| Formula | Space group | Case | Method | Remark | Result | measured |
|---|---|---|---|---|---|---|
| zinc-blende GaSb | F-43m | -1% biaxial strain in the (001) plane | SevenNet-l3i5 (machine-learned potential) | without LO-TO splitting | highest phonon wavenumber at q = 0 (without LO–TO splitting) 178 cm^-1 | unstrained GaSb (zinc blende, F-43m): highest zone-centre phonon = 225.6 cm⁻¹ (Raman scattering) |
| ordered CaHf₀.₅Zr₀.₅O₃ | No. 225 | - | DFT-PBEsol | - | ΔEf -3.26 eV per atom | - |
| Be₅Zn | No. 191 | - | RPBE | - | mean atomic volume 9.7 Å³ per atom | - |
| Mo3ReS5Se3 | P3m1 | +1.2% uniaxial strain along [11-20] | optB88-vdW | - | density of states within about 0.4 eV of the Fermi energy 0.306 states/eV per atom | - |
| defect chalcopyrite HgAl₂Te₄ | - | - | DFT-PBEsol | - | mean atomic volume 31.6 Å³ per atom | - |
| wurtzite ZnO | P63mc | +1.5% uniaxial strain along [11-20], other dimensions held | DFT-PBEsol | - | mean distance to the closest neighbouring atom 1.979 Å; smallest first-neighbour distance of oxygen 1.979 Å; longest O bond length in the first coordination shell 1.986 Å | - |
| ordered Sn₀.₅Si₁.₅GeC | No. 156 | - | MACE-MPA-0 (machine-learned potential) | - | ΔEf 0.14 eV per atom | - |
| PbZnNCl | No. 156 | (0001) biaxial strain, ε = +1.5% | HSE06@PBE | - | calculated band gap Eg 2.01 eV | - |
| PbSnS3 | R3m | - | rev-vdW-DF2 | - | ΔEf -0.47 eV per atom | - |
| ordered BeZnSe₀.₅S₀.₅Te | No. 156 | - | PET-OMat-S (machine-learned potential) | - | elastic stiffness constant C44 25.89 GPa | - |
| ZnWO₃ | No. 167 | under uniaxial strain of +1.5% in the [112̄0] direction | DFT-PBEsol | - | lattice parameter a 5.426 Å; c 12.27 Å; ρ 9.385 g/cm³; mean distance to the closest neighbouring atom 2.006 Å; smallest first-neighbour distance of zinc 2.009 Å; longest Zn bond length in the first coordination shell 2.020 Å | - |
| TiCo₂Ni | No. 123 | - | MACE-MPA-0 (machine-learned potential) | - | bulk modulus K 215 GPa | - |